| formula | space group | system | method | remark | result | experiment |
|---|---|---|---|---|---|---|
| hexagonal Pd₂Pb | P6₃/mmc, No. 194 | +1% biaxial strain in the (0001) plane | EAM (force field) | - | average volume per atom 19.8 Å^3/atom | - |
| triclinic C₄F₄S₃ | P1̄, No. 2 | - | rVV10 | doubtful | electron band mass 2.40 m₀ | - |
| PtGa | Pm-3m | on the lattice of PtAl | vdW-DF2 | - | theoretical band gap 0.00 eV | unstrained PtGa (B20, P213): band gap = 0 eV (a metal, no gap) |
| tetragonal CaZnSiGeN₄ | I4̄, No. 82 | +2% biaxial strain in the (001) plane | PBEsol | - | theoretical smallest direct gap 2.397 eV | - |
| TaPt6Pb | Amm2 | -0.5% biaxial strain in the (100) plane | PET-MAD-S 1.6 (machine-learned potential) | - | average volume per atom 16.5 Å^3/atom | - |
| tetragonal Cd₂OSe | P4/nmm, No. 129 | - | SevenNet-l3i5 (machine-learned potential) | - | formation enthalpy -0.66 eV per atom | - |
| tetragonal SnPb₄S₂Te₃ | I4mm, No. 107 | +0.8% biaxial strain in the (001) plane | r2SCAN | - | E_strain 1.457 meV atom⁻¹; average in-plane stress (σ_xx + σ_yy)/2 (tensile > 0) 0.926 GPa | - |
| tetragonal Ag₂NiSnS₄ | I4̄, No. 82 | - | mBEEF | - | density of states within about 0.4 eV of the Fermi energy 0.364 states/eV per atom; maximum atom-resolved spin moment 1.133 μ_B | - |
| tetragonal ZnOsPd₆ | P4/mmm, No. 123 | - | optPBE-vdW | - | density of states within about 0.2 eV of the Fermi energy 1.047 states/eV per atom | - |
| monoclinic La₈Y₂Sb₂SeS₃ | C2/m, No. 12 | - | PBEsol | - | formation enthalpy -1.16 eV per atom | - |
| orthorhombic Zr₃Bi₂Sb | Cmcm, No. 63 | -4.5% uniaxial strain along [010], other dimensions held | HSE06 | - | density of states within about 0.4 eV of the Fermi energy 0.457 states/eV per atom; E_strain 35.70 meV atom⁻¹; uniaxial normal stress (compression negative) -11.32 GPa | - |
| YGaN2 | R-3m | - | r2SCAN | - | ρ_calc 6.469 g cm⁻³; average nearest-neighbor distance 2.258 angstrom; cell parameter a 3.286 angstrom; unit-cell edge length c 15.37 angstrom; ⟨d⟩ from the Y site to its 6 NNs 2.358 angstrom | - |
| Ni4Cu3 | I4/mmm | - | MACE-MPA-0 (machine-learned potential) | - | average volume per atom 11.4 Å^3/atom | - |
| hexagonal Nb₂Fe₃Co | P6₃/mmc, No. 194 | at 4 GPa | PBEsol | - | average volume per atom 12.2 Å^3/atom | - |
| B2 TiAu | Pm-3m | - | r2SCAN | - | cell parameter a 3.259 angstrom; ρ_calc 11.75 g cm⁻³; average nearest-neighbor distance 2.822 angstrom; minimum first-shell coordination distance d_min of Ti 2.822 angstrom; longest Ti–X distance (X = first-shell neighbor) 2.822 angstrom | a = 3.254 Å (diffraction) |
| tetragonal Cr₂Rh₃Cu | P4/mmm, No. 123 | - | LDA | - | density of states within about 0.2 eV of the Fermi energy 0.987 states/eV per atom | - |
| wolframite InTaO4 | P2/c | -3% uniaxial strain along [100] | PET-OMat-S (machine-learned potential) | - | E_strain 4.632 meV atom⁻¹; uniaxial normal stress (compression negative) -3.898 GPa | - |
| tetragonal UNiSn₂ | P4/nmm, No. 129 | - | PBEsol | not the ground state | magnetization M 0.40 μB per atom | - |
| orthorhombic CaCu₂O₃ | Pmmn, No. 59 | - | HSE06 | - | theoretical band gap 0.00 eV | - |
| rhombohedral Ag₈In₃Sn | R3m, No. 160 | - | r2SCAN | - | ρ_calc 9.119 g cm⁻³; average nearest-neighbor distance 2.916 angstrom; cell parameter a 5.555 angstrom; unit-cell edge length c 27.11 angstrom; ⟨d⟩ from the Ag site to its 6 NNs 2.774 angstrom | - |
| tetragonal Pd₅Cu₃ | I4mm, No. 107 | - | PBEsol | - | average volume per atom 13.4 Å^3/atom | - |
| trigonal MgZn₂O₃ | P3̄m1, No. 164 | +0.8% biaxial strain in the (0001) plane | mBJ | - | theoretical smallest direct gap 3.381 eV | MgZn2O3 (alloy, P63mc): band gap = 3.99 eV (film, optical transmission) |
| monoclinic Hf₂ZrGeO₈ | C2/m, No. 12 | - | PBEsol | - | electron band mass 0.62 m₀ | - |
| tetragonal Zr₄W | I4/m, No. 87 | - | PBEsol | - | minimum optical phonon frequency ω_min at the Γ point (imaginary modes negative) 93.46 cm^-1 | - |
| Fe3Ni5 | P4/mmm | - | EAM (force field) | - | C44 112.6 GPa; ν_VRH 0.317; v_L (polycrystal) 5.218 km/s; transverse sound velocity v_t of the polycrystalline aggregate 2.702 km/s; θ_D^el 402.5 K | - |
| triclinic Ga₄TeSeS₂ | P1, No. 1 | - | r2SCAN+D3(BJ) | doubtful | electron band mass 0.29 m₀ | - |
| ScNi4Cu | F-43m | - | HSE06 | doubtful: it includes the strain energy of another functional's geometry | formation enthalpy -0.24 eV per atom | - |
| cubic CoPt₇ | Fm3̄m, No. 225 | +1% biaxial strain in the (001) plane | PBEsol | - | average volume per atom 14.7 Å^3/atom | - |
| rhombohedral NiAgPt₅ | R3m, No. 160 | - | EAM (force field) | without LO-TO splitting | highest phonon wavenumber at q = 0 (without LO–TO splitting) 224 cm^-1 | - |
| cubic NbCo₄Pt | F4̄3m, No. 216 | +3% biaxial strain in the (001) plane, other dimensions held | PBEsol+DMFT | - | largest screened d-shell local moment in the paramagnetic phase 0.683 μ_B; maximum short-time (τ = 0) d-shell moment 1.749 μ_B; m*/m_band 1.964 | - |
| MnPt2Ni3 | Pmmm | at 12 GPa | PBEsol | doubtful | magnetization M 0.59 μB per atom | - |
| alpha-B | R3̄m, No. 166 | +0.8% uniaxial strain along [11-20] | PBEsol | doubtful: two programs disagree under PBEsol | electron band mass 2.07 m₀ | unstrained B (β-rhombohedral, R-3m): electron mass = 4.5 m_e |